compound	space group	system	measured	functional	remark	result
ZnSiO3	R32	neutral Zn vacancy, 40-atom cell	-	PBEsol+D3	doubtful	total magnetic moment per cell 1.925 μB
Zn3SSe2	Cmc2_1	(100)-oriented surface, film 5.9 angstroms in thickness	-	LDA	-	electron affinity (EA) 3.93 eV
4H-Ge	P63/mmc	(10-10) surface, 3.5 Å film, hydrogen-capped	-	r²SCAN	-	electron affinity (EA) 3.09 eV
alpha-calcium difluoride	-	(111)-oriented surface, film 9.6 angstroms in thickness	bulk CaF2 (Fm-3m): optical gap 11.11 eV (single crystal, synchrotron normal-incidence reflectance)	WC	-	computed band gap 6.65 eV
ZnSiN2	R3m	-	-	PBE+D3(BJ)	-	Hill shear modulus 91.99 GPa; VRH Young's modulus 235.9 GPa; C11 328.2 GPa; C12 116.7 GPa; C13 91.59 GPa; C33 367.7 GPa
MgZnCd8Se10	Pm	-	-	GGA-PBE	-	CBM effective mass 0.07 m_e
AlBAs2	R3m	(11-20)-oriented surface, film 7.4 angstroms in thickness	-	GGA-PBE	-	E_surf 0.53 J m⁻²
AuAg3	-	(0001)-oriented film, around 9 Å in thickness	-	WC	doubtful	density of states within about 0.2 eV of the Fermi energy 0.194 states/eV per atom
TaVN2	P-6m2	-	-	GGA-PBE	doubtful	density of states within about 0.2 eV of the Fermi energy 0.087 states/eV per atom
MgGeO3 (magnesium metagermanate)	C2/m	(001)-oriented surface, film 17.8 angstroms in thickness	-	LDA	-	electron affinity (EA) 4.99 eV
Al2PAs	R3m	neutral point defect V(P), 28-atom host supercell	-	PBE+D3	-	total magnetic moment per cell 1 μB; largest local magnetic moment (spin contribution) 0.185 μB
Ta2O5 (ditantalum pentoxide)	Cmmm	(110)-oriented surface, film 11.1 angstroms in thickness	-	GGA-PBEsol	-	ionization energy 6.55 eV
Mg3Zn2O5	C2/m	Al substituting for Zn, 1 in 6	-	GGA-PBEsol	-	cell parameter a 9.973 Å; unit-cell parameter b 3.004 Å; c 7.350 Å; mean dopant-site bond length (CN = 6) 1.976 Å; relative change in volume per atom 0.956 %
C (carbon)	R-3m	2D sheet, N = 3 layers	C (bilayer graphene on H-terminated SiC, P63/mmc): work function 4.92 eV (few layers, 2 layers, frequency-modulated Kelvin probe force microscopy)	LDA	-	workfunction 4.64 eV
In	-	(111) film, about 9 Å thick	-	GGA-PBE	doubtful	electronic density of states at the Fermi level N(EF) 0.298 states/eV per atom
GaP (gallium monophosphide)	-	(110)-oriented surface, film 17.3 angstroms in thickness	electron affinity 3.45 eV (single crystal, (110) face, cleaved surface, approximate preliminary value, photoemission)	PBE+D3(BJ)	-	electron affinity (EA) 4.19 eV
HfTiO4	I41/a	-	HfTiO4 (orthorhombic alpha-PbO2 type, disordered, Pbcn): formation enthalpy -2034 kJ/mol (powder, 298 K, oxide-melt solution calorimetry with tabulated oxide enthalpies)	GGA-PBE	doubtful: it includes the strain energy of another functional's geometry	E_form -3.23 eV per atom
Ru (elemental ruthenium)	-	(10-10)-oriented surface, film 14.1 angstroms in thickness	-	GGA-PBE	-	density of states within about 0.2 eV of the Fermi energy 1.225 states/eV per atom
CaAl2Ge2	P-3m1	-	volume 21.68 Å³/atom (293 K, diffraction)	PET-MAD-S 1.6 (machine-learned potential)	-	average volume per atom 21.6 Å³/atom
InGaSeTe	P1	Bi substituting for Te (site 1 of 2), 1 in 8	-	PBE+D3(BJ)	-	cell parameter a 4.030 Å; unit-cell parameter b 7.114 Å; c 8.798 Å; mean dopant-site bond length (CN = 3) 2.832 Å; relative change in volume per atom -0.404 %
HgCd2S2Se	P3m1	(11-20)-oriented surface, film 4.2 angstroms in thickness	-	GGA-PBEsol	-	computed band gap 1.72 eV
ZrTi5N6	C2/m	(100)-oriented surface, film 6.4 angstroms in thickness	-	GGA-PBEsol	-	workfunction 3.07 eV
SiC (carborundum)	Pmma	-	SiC (phase not stated): formation enthalpy -65.3 kJ/mol, or -0.338 eV/atom (298 K, marked uncertain)	r²SCAN	-	E_form 0.15 eV per atom
In7Te10	R32	point defect I(Te) (site 2 of 5), 1 in every 20 substituted	-	GGA-PBEsol	-	energy of substitution -0.07 eV
SnHfSiO6	P2	-	-	GGA-PBEsol	-	density 3.889 g/cm^3; average nearest-neighbor distance 1.760 Å; cell parameter a 5.598 Å; unit-cell parameter b 6.311 Å; c 5.704 Å; β (conventional cell) 116.8 degrees
MoSeTe	P-3m1	-	-	rev-vdW-DF2	-	average volume per atom 22.9 Å³/atom
InBP2	R3m	(11-20)-oriented surface, film 3.6 angstroms in thickness	-	GGA-PBEsol	-	computed band gap 1.16 eV
monoclinic InGaO3	-	(001)-oriented surface, film 17.9 angstroms in thickness	-	GGA-PBE	-	electron affinity (EA) 5.94 eV
hcp metallic silver	P6_3/mmc	-	volume 17.81 Å³/atom (diffraction)	PET-MAD-S 1.6 (machine-learned potential)	-	average volume per atom 17.5 Å³/atom
Sn2Ge2SSe3	Pm	sheet, 1 layer	-	rev-vdW-DF2	-	energy of cleavage 0.53 J m⁻²
VNbO4	I4_1md	-	-	SevenNet-l3i5 (machine-learned potential)	-	bulk modulus 200 GPa
cuprite-type disilver oxide	-	(111)-oriented surface, film 10.9 angstroms in thickness	-	HSE06	-	ionization energy 5.75 eV